DFT results

Calculations on tetragonal NbTiLa₂Ge₂ [P4̄m2, no. 115] (biaxially strained by +1% in the (001) plane) with HSE06 (remark: without LO-TO splitting) yield a highest Γ-point phonon frequency of 257 cm⁻¹.

With PET-OMat-S (machine-learned potential), we obtain for Mg2LaY3 [P4/mmm] an average volume per atom of 30.1 Å³ per atom.

Calculations on ScIrGa2 [Cmcm] (+3% uniaxial strain along [010], other dimensions held) with PET-OMat-S (machine-learned potential) yield a strain energy per atom of 8.117 meV per atom and a σ (uniaxial, tension positive) of 4.904 GPa.

With PET-OMAD-S (machine-learned potential), we obtain for tetragonal SnAlTi₆ [P4/mmm, no. 123] an elastic modulus C44 of 62.51 GPa, a polycrystalline Poisson's ratio ν (Hill average) of 0.348, a speed of sound (longitudinal, polycrystalline) of 5.352 km/s, a polycrystalline transverse sound velocity of 2.586 km/s and a θ_D from elastic constants of 338.2 K.

With PBEsol, we obtain for triclinic BiCdInBr₅Cl [P1, no. 1] a bulk modulus K of 16 GPa.

Calculations on cubic SnAuIn [F4̄3m, no. 216] with HSEsol yield a calculated electronic band gap of 0.00 eV.

With LDA, we obtain for orthorhombic CdLiCsTeSe [C222₁, no. 20] an average volume per atom of 28.3 Å³ per atom.

With r2SCAN, we obtain for tetragonal Ru₂TbB₂ [I4/mmm, no. 139] (ε_[110] = -1.5%, uniaxial) an average volume per atom of 14.5 Å³ per atom.

Calculations on rhombohedral RhRbCs₂F₆ [R3̄, no. 148] with PET-MAD-S 1.6 (machine-learned potential) (remark: doubtful) yield an elastic modulus C44 of 26.67 GPa, a highest Gamma-point phonon wavenumber of the calculated cell of 528.4 cm⁻¹, a ΔE_mix vs. R3̄ Cs₃RhF₆ and R3̄ Rb₃RhF₆ of -34.59 meV per atom, a polycrystalline Poisson's ratio ν (Hill average) of 0.318, a speed of sound (longitudinal, polycrystalline) of 3.578 km/s and a polycrystalline transverse sound velocity of 1.848 km/s.

Calculations on tetragonal Ga₂FeS₄ [P4̄2m, no. 111] with HSE12s (remark: not the ground state) yield a calculated electronic band gap of 2.71 eV.

With revTPSS, we obtain for B1 ZrN (ε_[001] = +2.4%, uniaxial) an average volume per atom of 12.2 Å³ per atom. Experimentally, unstrained ZrN (Fm-3m) has a volume of 11.99 Å³/atom (diffraction).

Calculations on tetragonal Ir₄Fe [I4/m, no. 87] with HISS (remark: not the ground state) yield a DOS within ~0.4 eV of E_F of 0.440 states/eV per atom, a degree of spin polarisation around E_F of -0.17 % and a largest local magnetic moment (spin contribution) of 3.714 μ_B.